Simulation summary

GGA-PBEsol run on rutile MgF2 (P42/mnm), (100) surface, 6.9 Å film finished: calculated band gap = 6.45 eV; vs measured: bulk MgF2 (P42/mnm): band gap 12.2 eV
GGA-PBEsol run on Si3C (R3m), (11-20) surface, 6.6 Å film finished: calculated band gap = 0.00 eV
GGA-PBEsol run on monoclinic Mg1 O2 Sn1 (010) surface (P21/m), t_film = 7.0 Å finished: calculated band gap = 1.72 eV
HSEsol run on monoclinic Cd3 S5 Zn2 (Cm) finished: calculated band gap = 2.21 eV
LDA run on dihafnium silicide, (101) surface slab, t ≈ 10 Å, outermost Si atoms replaced with Ge finished: calculated band gap = 0.00 eV
HSE06@PBE run on SrMgHf2O6 (I-42m) finished: calculated band gap = 5.37 eV
vdW-DF-cx run on double perovskite LiLa2TaO6 (010) surface, t_film = 5.8 Å finished: calculated band gap = 3.59 eV
GGA-PBE run on monoclinic Al1 Ga1 Se3 (010) surface (Cc), t_film = 10.3 Å finished: calculated band gap = 1.72 eV
vdW-DF2 run on tetragonal Co1 Mn2 Pd1 (110) surface (P4/mmm), t_film = 4.1 Å finished: calculated band gap = 0.00 eV
HSE run on trigonal Cd2 Te3 Zn1 (11-20) surface (P3m1), t_film = 6.7 Å finished: calculated band gap = 2.33 eV
HSE06@PBE run on monoclinic Mo1 Se4 W1 (C2/m), isolated sheet, 2 ML finished: calculated band gap = 1.68 eV; vs measured: Mo0.5W0.5Se2 (monolayer, P63/mmc): optical gap 1.57 eV (monolayer, 300 K, photoluminescence)
HSE06@PBE run on monoclinic zinc tungstate (001) surface (P2/c), t_film = 5.0 Å finished: calculated band gap = 5.81 eV
HSE06@PBE run on trigonal Cd2 Hg1 S2 Se1 (11-20) surface (P3m1), t_film = 4.3 Å finished: calculated band gap = 2.52 eV
HSE run on gallium phosphide (110) surface, t_film = 5.8 Å finished: calculated band gap = 1.12 eV; vs measured: bulk GaP (zinc-blende, F-43m): band gap 2.3 eV (indirect)
HSE06@PBE run on orthorhombic Mo2 S3 Se1 (Pmn21) finished: calculated band gap = 1.20 eV; vs measured: Mo2 S3 Se1 (alloy, P63/mmc): optical gap 1.79 eV (1 layer, photoluminescence)
PBEsol+D3 run on tetragonal Ba1 Cl4 Sr1 (P4/mmm) finished: calculated band gap = 5.42 eV
GLLB-SC run on Pt2 S7 Se1 Zr2, isolated sheet finished: calculated band gap = 1.62 eV
LDA run on hexagonal Cd1 Mg10 Pb1 (10-10) surface (P-62m), t_film = 14.3 Å finished: calculated band gap = 0.00 eV
PW91 run on cubic calcium chloride (111) surface (Fm-3m), t_film = 3.8 Å finished: calculated band gap = 4.90 eV; vs measured: bulk CaCl2 (Pnnm): band gap 10.5 eV (single crystal, XPS and quantum yield)
HSE06@PBE run on rock-salt magnesium selenide (110) surface, t_film = 7.8 Å finished: calculated band gap = 2.18 eV; vs measured: bulk MgSe (zincblende, F-43m): band gap 4.0 eV
AM05 run on orthorhombic Ge5 Si1 (Imm2) (remark: doubtful: the gap is so narrow that the bands may be crossed or inverted) finished: calculated band gap = 0.14 eV
r²SCAN run on FeB-type YPt (010) surface, t_film = 9.0 Å finished: calculated band gap = 0.00 eV
r²SCAN run on rhombohedral Al1 As4 Ga3 (11-20) surface (R3m), t_film = 10.0 Å finished: calculated band gap = 1.01 eV; vs measured: Ga0.75Al0.25As (alloy, F-43m): band gap 1.81 eV (film, 300 K, direct, reflectivity)
HSE run on monoclinic As3 Hg2 I1 (001) surface (C2/c), t_film = 16.6 Å finished: calculated band gap = 0.00 eV
MS2 run on lead, (0001) surface slab, t ≈ 12 Å, outermost Pb atoms replaced with Cd finished: calculated band gap = 0.00 eV
GGA-PBE run on double perovskite BYNO (110) surface, t_film = 6.0 Å finished: calculated band gap = 2.25 eV; vs measured: bulk Ba2YNbO6 (Fm-3m): band gap 3.8 eV (powder, diffuse reflectance)
GGA-PBEsol run on rock-salt lutetium bismuthide (001) surface, t_film = 12.3 Å finished: calculated band gap = 0.00 eV; vs measured: bulk LuBi (Fm-3m): band gap 0 eV (metallic, no gap)
HSE06@PBE run on alpha-tin selenide (Pnma), isolated sheet, thickness 1 layer finished: calculated band gap = 1.35 eV; vs measured: SnSe (alpha phase monolayer, staggered black-phosphorus type, Pnma): band gap 2.12 eV (monolayer, film, 4.2 K, scanning tunneling spectroscopy)
vdW-DF-cx run on orthorhombic Ni1 Pd1 (100) surface (Pmmn), t_film = 9.4 Å finished: calculated band gap = 0.00 eV
RPBE run on lautite (CuAsS), (010) face, t_film = 5.6 Å finished: calculated band gap = 1.01 eV
GGA-PBEsol run on YAgTe2 (P-421m), (100) surface, 17.3 Å film finished: calculated band gap = 0.63 eV
HSE06@PBE run on orthorhombic GeS (Pnma) finished: calculated band gap = 1.74 eV; vs measured: band gap 1.6 eV